With r²SCAN+rVV10, we obtain for NbOBr2Cl in C2 a net magnetization of 0.00 Bohr magnetons per atom.
Calculations on the (001) surface of monoclinic HfTaSe₄ in Pm, No. 6 (slab: large) with r2SCAN meta-GGA yield an adsorption energy E_ads of Cl at the r2SCAN level of 0.50 eV.
Calculations on the (100) surface of Mn₃ZnN antiperovskite with r2SCAN meta-GGA (remark: on the MnZn side of (100), next to Mn and Zn) yield a r2SCAN dissociative adsorption energy of NH₃ (adjacent fragments) of -0.85 eV.
Calculations on Li4Mn3V3Sb2O16 in P1 with r²SCAN+U (remark: the magnetic order is undecided) yield a maximum local moment m_max of 4.03 μB, a Js of 0.24 T and an energy of the lowest non-ferromagnetic order relative to the ferromagnetic state of -6 meV per magnetic atom.
With r2SCAN meta-GGA, we obtain for orthorhombic La₃Pt₂Si₃ in Cmcm, No. 63 an average volume per atom of 23.3 Å³ per atom.
Calculations on trigonal Ho₂Rh₃In in P3̄m1, No. 164 with r2SCAN meta-GGA yield an rms electron velocity at the Fermi level of 4.67 10⁵ m/s, an a-axis plasma frequency of 3.09 eV, a ħω_p,b of 3.09 eV and a Drude plasma frequency for E ∥ c of 3.01 eV.
Calculations on the (010) surface of ScZr2Sn in Cmcm with r2SCAN meta-GGA yield a surface energy per unit area of 1.27 J m⁻².
With HSE06, as a correction to r²SCAN+rVV10, we obtain for the (110) surface of tetragonal CuZn₂GaTe₄ in I4̄2m, No. 121 a HSE06-calculated ionization energy (IE) of 5.36 eV and an electron affinity (EA) from the HSE06 hybrid functional of 3.59 eV.
With r2SCAN meta-GGA, we obtain for the (101̄4) surface of rhombohedral Nd₄Ti₃SnO₁₄ in R3̄m, No. 166 a surface energy per unit area of 1.26 J m⁻².
In the lab, ZnTe (zincblende (B3), F-43m) shows a formation enthalpy of -120 kJ/mol, or -0.624 eV/atom (298 K). Calculations on ZnTe in P6222 with r²SCAN+rVV10 yield a ΔHf of -0.39 eV per atom.
In experiments on Sr4Ti3O10 (I4/mmm), the band gap is 3.39 eV (film, 49.3 nm, in the basal plane, ellipsometry and reflectivity). With HSE06 hybrid DFT, we obtain for Sr4Ti3O10 in I4/mmm a computed minimum direct band gap of 3.71 eV and a computed fundamental gap including spin–orbit effects of 3.36 eV.
Calculations on tetragonal NiCuGa₄ in I4/mcm, No. 140 with r2SCAN meta-GGA yield an incompressibility of 109 GPa.